According to r²SCAN, KC2Sb (P2_1/m) has a formation energy of -0.2 eV per atom.
At the r2SCAN+rVV10 level, CaPbTe2 (I4_1/amd) shows a formation energy of -1.2 eV per atom.
At the vdW-DF-cx level, Ge2AsS2 (C2/m) shows a formation energy of -0.1 eV per atom.
According to HSE06, Li2CaZrF8 (I-4m2) has a formation energy of -3.7 eV per atom.
According to r²SCAN, TbFeAl2 (Cmcm) has a formation energy of -0.3 eV per atom.
At the r²SCAN level, NaPr2RuO6 (P2_1/c) shows a formation energy of -2.6 eV per atom.
According to r²SCAN, Ni2O3 (R-3) has a formation energy of -1.1 eV per atom. Experimentally, Ni2O3 (phase not stated) has a formation enthalpy of -489.5 kJ/mol, or -1.015 eV/atom.
At the HSE06 level, HfZr2GeO8 (I-42m) shows a formation energy of -3.1 eV per atom.
According to r2SCAN+U, Sr4Co3IO12 (R-3) has a formation energy of -1.9 eV per atom.
According to r²SCAN, LaTh3Al8 (Pmmn) has a formation energy of -0.5 eV per atom.
At the r²SCAN level, Ta2NbAu4 (I4/mmm) shows a formation energy of -0.1 eV per atom.
According to r²SCAN, Co2ZnSi (P4/mmm) has a formation energy of -0.3 eV per atom.
At the HSE06 level, AgAlHfSe4 (P4_122) shows a formation energy of -1.0 eV per atom.
According to r²SCAN, TmCuO2 (P6_3/mmc) has a formation energy of -2.7 eV per atom.
At the HSE06 level, Bi2GeO4(SO4) (I-4) shows a formation energy of -1.3 eV per atom.
According to r²SCAN, Co2TiSi (Fm-3m) has a formation energy of -0.7 eV per atom. In the lab, it shows a formation enthalpy of -245.6 kJ/mol (powder, 298 K, high-temperature direct synthesis calorimetry).